Simulation summary

When Sr substituting for Rb (site 2 of 2) in CsRb4Br5 [Immm] (1 in 12) is calculated with HSE06 hybrid DFT, the calculated largest spacing between adjacent energy levels near the Fermi level is 5.165 eV and the calculated energy separation between the highest filled and lowest empty states is 0.000 eV. Experiment gives Si (Ia-3) a band gap of 0.03 eV (far-infrared transmission). We ran M06-SX on Si [Ia-3] and found that its calculated largest spacing between adjacent energy levels near the Fermi level is 0.293 eV and its calculated energy separation between the highest filled and lowest empty states is 0.293 eV. When a neutral magnesium vacancy (VMg) in Ca1 Mg2 Mn1 Se4 [Fmmm] (32-atom host supercell) is calculated with r2SCAN meta-GGA, the calculated largest spacing between adjacent energy levels near the Fermi level is 1.293 eV and the calculated energy separation between the highest filled and lowest empty states is 0.137 eV. When a cesium dopant on a rubidium site (CsRb) in K1 Rb1 S1 [Pnma] (on 1 of 8 sublattice sites) is calculated with HSE06 hybrid DFT, the calculated largest spacing between adjacent energy levels near the Fermi level is 3.303 eV and the calculated energy separation between the highest filled and lowest empty states is 3.303 eV. We ran r2SCANh on a mercury dopant on a cadmium site (HgCd) in Cd1 Se2 Te2 Zn3 [P3m1] (on 1 of 4 sublattice sites) and found that its calculated largest spacing between adjacent energy levels near the Fermi level is 0.843 eV and its calculated energy separation between the highest filled and lowest empty states is 0.843 eV. We ran HSE06 hybrid DFT on a sulfur dopant on a tellurium site (STe) (site 1 of 7) in Cd4 Hg3 Te7 [Cm] (on 1 of 21 sublattice sites) and found that its calculated largest spacing between adjacent energy levels near the Fermi level is 0.601 eV and its calculated energy separation between the highest filled and lowest empty states is 0.601 eV. When As substituting for Se (site 1 of 2) in CuSe2Br [P21/c] (1 in 16) is calculated with HSE06+D3(BJ) (remark: doubtful), the calculated largest spacing between adjacent energy levels near the Fermi level is 0.965 eV. When InVO4-V is calculated with HSEsol, the calculated largest spacing between adjacent energy levels near the Fermi level is 2.999 eV and the calculated energy separation between the highest filled and lowest empty states is 2.999 eV. When Se4 Sn1 Zn2 [I-42m] is calculated with DFT (PBEsol), the calculated largest spacing between adjacent energy levels near the Fermi level is 0.881 eV and the calculated energy separation between the highest filled and lowest empty states is 0.881 eV. When a neutral scandium vacancy (VSc) (site 3 of 3) in Al1 N6 Sc5 [Pmmm] (48-atom host supercell) is calculated with HSE12s (remark: doubtful: the moment doesn't fit the electron count, so bands are partly filled on this k-mesh), the calculated largest spacing between adjacent energy levels near the Fermi level is 1.306 eV, the calculated energy separation between the highest filled and lowest empty states is 0.000 eV, the net spin magnetisation per cell is 0.750 μ_B and the highest spin magnetic moment among all atomic sites is 0.379 μ_B. We ran HSE06 hybrid DFT on an arsenic dopant on a nitrogen site (AsN) (next to 1 Ga, 2 Ge and 1 Zn) in Ga2 Ge3 N8 Zn3 [P-4] (on 1 of 16 sublattice sites) and found that its calculated largest spacing between adjacent energy levels near the Fermi level is 1.715 eV and its calculated energy separation between the highest filled and lowest empty states is 1.715 eV. We ran DD-PBE0 on a phosphorus dopant on a nitrogen site (PN) (site 3 of 4) in In1 N8 Sc1 Y6 [P2/m] (on 1 of 16 sublattice sites) and found that its calculated largest spacing between adjacent energy levels near the Fermi level is 1.177 eV and its calculated energy separation between the highest filled and lowest empty states is 1.177 eV.